{"formula": "hexagonal La2O3", "case": "-3% biaxial strain in the (0001) plane", "xc": "PBEsol", "strain energy [meV atom⁻¹]": 23.36, "average in-plane normal stress (+ tensile, − compressive) [GPa]": -7.951}
{"formula": "Ba2InTaO6", "sg": "Fm-3m", "xc": "LAK", "remark": "doubtful: it includes the strain energy of another functional's geometry", "formation energy [eV atom⁻¹]": -3.1}
{"formula": "D022 Ni3V", "case": "at 4.5 GPa", "xc": "PBEsol", "mean atomic volume [Å3/atom]": 11, "measured": "Ni3V (I4/mmm) at ambient pressure: volume 11.14 Å³/atom (diffraction)"}
{"formula": "monoclinic RuZrSr2O6", "sg": "C2/m, No. 12", "case": "+3% uniaxial strain along [100]", "xc": "PBE", "longest center-to-vertex distance in the O coordination polyhedron [angstrom]": 2.115, "average lateral strain [%]": -0.871}